Computed values

## In₂AlPSb₂ (space group I4̄m2)
r²SCAN+D4 results
volume: 29.6 Å³/atom

## ordered Hf₀.₅Zr₀.₅TaW₂C₄ (space group P1̄)
PET-OMAD-S (machine-learned potential) results
volume: 10.9 Å³/atom

## NaBa2O6At (space group Fm-3m)
hybrid DFT (HSE06) results
volume: 15.3 Å³/atom

## hexagonal LaCl₃ (space group P6₃/m)
MS0 results
volume: 27.1 Å³/atom

## MnPt₂Ni₉ (space group P3̄m1)
MACE-MPA-0 (machine-learned potential) results
volume: 12.0 Å³/atom

## HfTaNbWC₄ (space group Cm)
vdW-DF2 results
volume: 11.9 Å³/atom

## Pd₄Pt₄In (space group I4/mmm)
hybrid DFT (HSE06) results
volume: 15.4 Å³/atom

## HgGaSbTe (space group R3m)
DFT (r2SCAN) results
volume: 31.9 Å³/atom

## La₄RuCuAu₂ (space group Pmm2)
PET-OMAD-S (machine-learned potential) results
volume: 25.1 Å³/atom

## W2RuNi2Si4 (space group P3m1)
SevenNet-0 (machine-learned potential) results
remark: doubtful: it relaxed to a cell whose proportions differ from the given one's by over 8%
volume: 14.8 Å³/atom

## RbLi2YCl6 (space group R-3)
MACE-MPA-0 (machine-learned potential) results
volume: 30.2 Å³/atom

## SnSO (space group P2₁3)
DFT (PBEsol) results
volume: 15.7 Å³/atom

## Ti₅Co₇ (space group P3̄m1)
DFT (r2SCAN) results
remark: doubtful
volume: 12.8 Å³/atom

## fct CoPt
OFR2 results
volume: 13.0 Å³/atom
observed: volume 13.34 Å³/atom (diffraction)

## NbVB (space group I4/mmm)
r²SCAN+D3(BJ) results
volume: 11.9 Å³/atom

## Ba₈Cu₅AuZn₂ (space group Fmm2)
PET-OMAD-S (machine-learned potential) results
remark: doubtful: it relaxed to a cell whose proportions differ from the given one's by over 8%
volume: 31.0 Å³/atom

## LiCu₃Cl₄ (space group I4̄2m)
DFT (PBEsol) results
volume: 19.1 Å³/atom

## Cu2Al2Se2TeS (space group P1)
MS0 results
volume: 22.0 Å³/atom

## Mn₃Cr₇FeSi₅ (space group R3m)
MACE-MPA-0 (machine-learned potential) results
volume: 11.3 Å³/atom

## RhPtCu₄ (space group P4/mmm)
PET-OMat-S (machine-learned potential) results
volume: 12.9 Å³/atom

## Zr₃Mn₂Zn (space group P4/mmm)
PET-OMat-S (machine-learned potential) results
volume: 17.1 Å³/atom

## Li₃SmBi₂ (space group P3̄m1)
DFT (PBEsol) results
volume: 23.1 Å³/atom
observed: volume 22.88 Å³/atom (200 K, diffraction)

## β-TiCu₄
r²SCAN+rVV10 results
volume: 12.2 Å³/atom

## LiNb₃O₈ (space group P2₁/c)
SevenNet-0+D3(BJ) (machine-learned potential) results
volume: 11.7 Å³/atom
observed: volume 11.40 Å³/atom (diffraction)